DFT results

## PtZn (P-6m2)
GGA-PBE results
basal-plane ρλ: 7.611 10⁻¹⁶ Ω m²
out-of-plane (c-axis) ρλ product: 7.134 10⁻¹⁶ Ω m²

## Li5NaS3 (Imm2)
r²SCAN results
remark: doubtful: it includes the strain energy of another functional's geometry
formation energy per atom: -1.44 eV atom⁻¹

## rock-salt YAs (Fm-3m)
GGA-PBEsol results
electronic DOS in a window of about ±0.2 eV centered on the Fermi energy: 0.117 states/eV per atom
Drude ħω_p (rms average over x, y and z): 2.538 eV
product of resistivity and electron mean free path, averaged over directions: 55.60 10⁻¹⁶ Ω m²

## In2CuAg (P3m1)
GGA-PBEsol results
lowest q = 0 optical phonon frequency ν_opt (minus sign if imaginary): 37.86 cm^-1

## ordered Ge0.5Si0.5C (P-6m2), -1% [1-100] uniaxial strain
PBE+D3(BJ) results
electron effective mass m*: 0.40 m₀

## antifluorite lithium sulfide (Fm-3m)
GGA-PBEsol results
remark: doubtful
cell volume per atom: 15.1 Å³ per atom
lab value: volume = 15.62 Å³/atom (diffraction)

## ScP2 (P6/mmm)
GGA-PBE results
cell volume per atom: 16.9 Å³ per atom

## cubic rhenium trioxide, at 20 gigapascals
GGA-PBEsol results
lattice constant a: 3.665 angstrom
mass density: 7.899 g/cm3
mean nearest-neighbour (NN) spacing: 1.833 angstrom
smallest first-neighbour distance of rhenium: 1.833 angstrom
maximum first-shell Re–neighbour separation r_max: 1.833 angstrom
relative volume change: -6.424 %
lab value: ReO3 (D0_9, Pm-3m) at ambient pressure: a = 3.748 Å; ReO3 (Pm-3m) at ambient pressure: density = 7.4 g/cm³